DFT (PBEsol) run on MgO₂ in R3̄m, rhombohedral, +5.4% shear deformation between [11̄00] and [0001] finished: theoretical smallest direct gap = 2.372 eV; vs experiment: MgO2 (Pa-3): optical gap = 4.41 eV (nanostructure, UV-Vis absorption)
SCAN run on HfSn₃O₈ in P2/m, monoclinic finished: electron effective mass = 0.25 electron masses
HSE06 hybrid DFT run on CsHgBr₃ in P6₃mc, hexagonal finished: theoretical smallest direct gap = 2.562 eV; vs experiment: CsHgBr3 (trigonal noncentrosymmetric, P32): band gap = 3.0 eV (powder, UV-vis diffuse reflectance)
DFT (PBE) run on InSbTe3 in Cc finished: density = 5.338 g/cm³, mean distance to the nearest neighbour = 2.839 Å, lattice constant a = 12.00 Å, lattice constant b = 8.165 Å, lattice constant c = 8.127 Å, β of the conventional cell = 104.6 °
r2SCAN meta-GGA run on Ba₃SrTa₂O₉ in P6₃/mmc, hexagonal, -2.4% (101̄0) biaxial strain (remark: doubtful) finished: hole mass (harmonic mean over directions) = 2.925 m_e
PBE+D3(BJ) run on Al₄Se₃Te₃ in P2/m, monoclinic, +1.5% (001) biaxial strain finished: theoretical band gap = 0.00 eV
DFT-LDA run on Bi₃SbTe₆, freestanding sheet finished: lattice constant a = 4.270 Å, lattice constant b = 7.407 Å, mean distance to the nearest neighbour = 3.014 Å, height between the outermost atoms = 7.437 Å
DFT (PBE) run on WMoN2 in Pnnm, -0.8% biaxial strain in the (001) plane finished: density of states within about 0.2 eV of the Fermi level = 0.426 states/eV per atom, mean in-plane stress, positive in tension = -5.836 GPa